Simulation summary

Nb2VCoP2 in Pmc21 was studied in DFT (r2SCAN), where its cell volume per atom equals 13 Å³ per atom.
Within DFT (r2SCAN), Y3Co3Sb4 in Fdd2 is found to have a cell volume per atom of 22 Å³ per atom.
Within PBE+U, AuF<sub>4</sub>Fe in C2/m is found to have a maximum local magnetic moment of 3.97 Bohr magnetons, a magnetic polarization J of 0.00 T and an energy by which FM order is favored over the best competing order of -132 meV per magnetic atom.
N<sub>2</sub>SiSr in I-42d was studied in r2SCAN+rVV10, where its cell volume per atom equals 13 Å³ per atom. In the lab, N2SiSr (P21/c) shows a volume of 13.71 Å³/atom (150 K, diffraction).
Within DFT (r2SCAN), O<sub>4</sub>W<sub>2</sub>Zn in Fd-3m is found to have a formation energy of -1.4 eV/atom.
Within DFT (r2SCAN), O<sub>4</sub>RaTl<sub>2</sub> in Fd-3m is found to have a cell volume per atom of 18 Å³ per atom.
Hf<sub>2</sub>O<sub>5</sub>Pb in C2/m was studied in hybrid DFT (HSE06), where its calculated minimum direct energy gap equals 3.80 eV.
Within DFT (r2SCAN), 2H-NaS<sub>2</sub>Ta is found to have a ρ of 6.33 g/cm^3 and a crystal binding energy relative to isolated atoms of 5.10 eV/atom.
Within hybrid DFT (HSE06), BaSr3SiI4 in C2/m is found to have a calculated E<sub>g</sub> of 0.8 eV.
Within DFT (r2SCAN), PTe<sub>3</sub>V<sub>3</sub> in P6<sub>3</sub>/m is found to have a cell volume per atom of 23 Å³ per atom.
Within DFT (r2SCAN), ScAl in Cmcm is found to have a ρ of 3.03 g/cm^3, an E<sub>compound</sub> − E<sub>competing</sub> phases of 48 meV/atom, a crystal binding energy relative to isolated atoms of 4.23 eV/atom and a DOS(E<sub>F</sub>) of 0.59 per eV per atom.
Within DFT (PBE), LaRhSi in P2<sub>1</sub>3 is found to have a ρ of 6.81 g/cm^3, an E<sub>compound</sub> − E<sub>competing</sub> phases of -10 meV/atom, a crystal binding energy relative to isolated atoms of 5.80 eV/atom and a DOS(E<sub>F</sub>) of 0.34 per eV per atom.
AuSbSr<sub>2</sub> in Fm-3m was studied in r2SCAN+rVV10, where its cell volume per atom equals 30 Å³ per atom.
Within DFT (r2SCAN), cubic Laves phase Fe<sub>2</sub>Zr is found to have a maximum local magnetic moment of 2.51 Bohr magnetons, a magnetic polarization J of 0.93 T, a Fermi-level spin polarization magnitude of 11 % and an energy by which FM order is favored over the best competing order of 100.5 meV per magnetic atom. In the lab, it shows an ordered moment of 2.11 μB (single crystal, for Fe, 4.2 K, polarized and unpolarized neutron diffraction) and a saturation moment per atom of 1.07 μB (C15).
CuAu-I-type MnRh was studied in DFT (PBE), where its formation energy equals -0.2 eV/atom.
Within DFT (r2SCAN), BeCrN<sub>4</sub>Sr<sub>2</sub> in Cmc2<sub>1</sub> is found to have a calculated E<sub>g</sub> of 1.7 eV.